{"compound": "SnSb2Te4", "system": "2D slab, +2.4% in-plane biaxial strain", "method": "hybrid DFT (HSE06)", "calculated bandgap energy [eV]": 0.75}
{"compound": "MoWO6", "space_group": "P4/n", "method": "DFT (PBEsol)", "lattice parameter a [Å]": 5.211, "c [Å]": 7.940, "mass density [g/cm^3]": 5.789, "mean nearest-neighbour distance [Å]": 1.816}
{"compound": "SnSi7C8", "space_group": "Cm", "system": "(001) biaxial strain, ε∥ = +1%, ε⊥ = 0", "method": "DFT (PBEsol)", "electron band mass [m_0]": 0.30}
{"compound": "GePb4", "space_group": "R-3m", "method": "DFT (PBE)", "remark": "without LO-TO splitting", "highest-frequency Γ mode without LO–TO splitting [cm-1]": 153}
{"compound": "TiBiO3", "space_group": "Pm-3m", "method": "DFT (PBE)", "atomic volume [Å³/atom]": 12.5}
{"compound": "YIn2GaN4", "space_group": "Cm", "method": "DFT (PBE)", "electron band mass [m_0]": 0.10}
{"compound": "Y2GeSiO7", "space_group": "Cm", "system": "+2% uniaxial strain along [001]", "method": "WC", "electron band mass [m_0]": 0.47}
{"compound": "1T-SnSSe", "method": "MACE-MPA-0+D3(BJ) (machine-learned potential)", "C44 [GPa]": 9.24, "ν (Hill average)": 0.249}
{"compound": "AlGaCu2O4", "space_group": "P2/m", "method": "DFT (PBEsol)", "remark": "doubtful", "harmonic average of the effective mass of holes over crystal directions [m_0]": 1.009}
{"compound": "ZnMgO2", "space_group": "C2/m", "system": "P = 7.5 GPa", "method": "DFT (r2SCAN)", "calculated direct gap Eg,dir [eV]": 3.397, "expt.": "ZnMgO2 (alloy, P63mc): band gap 4.5 eV (film)"}
{"compound": "ReMoTe4", "space_group": "P-6m2", "system": "P = 4.5 GPa", "method": "PBE+D3(BJ)", "atomic volume [Å³/atom]": 21.9}
{"compound": "Hf2SrBaO6", "space_group": "P4/mmm", "system": "(100) biaxial strain, ε∥ = +2%, ε⊥ = 0", "method": "DFT (PBEsol)", "E_strain [meV atom⁻¹]": 13.83, "average in-plane normal stress (+ tensile, − compressive) [GPa]": 7.791}
{"compound": "Pt2Ge", "space_group": "Pnma", "method": "DFT (r2SCAN)", "remark": "doubtful: it includes the strain energy of another functional's geometry", "formation energy from the elements [eV per atom]": -0.35}
{"compound": "VHfH3", "space_group": "Cmcm", "method": "DFT (PBE)", "atomic volume [Å³/atom]": 8.7}
{"compound": "In2Ga3AlSb6", "space_group": "Pmm2", "system": "-2.4% biaxial strain in the (100) plane", "method": "DFT (PBEsol)", "average in-plane normal stress (+ tensile, − compressive) [GPa]": -2.175}
{"compound": "MoNbS3Se", "system": "2D slab, -1% in-plane biaxial strain", "method": "DFT (PBEsol)", "remark": "doubtful", "work function [eV]": 5.93}
{"compound": "rock-salt TiN", "method": "DFT (PBE)", "incompressibility [GPa]": 276, "expt.": "bulk modulus 277 GPa"}
{"compound": "Ba3ZrTi2O9", "space_group": "P4mm", "system": "at 5 GPa", "method": "DFT (PBEsol)", "atomic volume [Å³/atom]": 12.9}
{"compound": "Al3In2As5", "space_group": "R3m", "method": "DFT (PBE)", "calculated direct gap Eg,dir [eV]": 0.763}
{"compound": "antifluorite PbMg2", "system": "+1.5% equibiaxial strain in (001)", "method": "DFT (r2SCAN)", "calculated bandgap energy [eV]": 0.00}
{"compound": "ε-SnAg3", "space_group": "Pmmn", "system": "+2.4% equibiaxial strain in (010)", "method": "DFT (PBE)", "atomic volume [Å³/atom]": 19.9, "expt.": "unstrained SnAg3 (Pmmn): volume 18.49 Å³/atom (diffraction)"}
{"compound": "Ag3Li3F5Br", "space_group": "P3m1", "method": "DFT (PBEsol)", "atomic volume [Å³/atom]": 12.2}
{"compound": "VHfTe4", "system": "2D slab", "method": "DFT (PBE)", "remark": "doubtful: it includes the strain energy of another functional's geometry", "formation energy from the elements [eV per atom]": -0.52}
{"compound": "TiO2", "space_group": "P4_2/nmc", "system": "P = 6 GPa", "method": "DFT (r2SCAN)", "calculated bandgap energy [eV]": 2.90, "expt.": "TiO2 (anatase, I41/amd) at ambient pressure: band gap 3.2 eV"}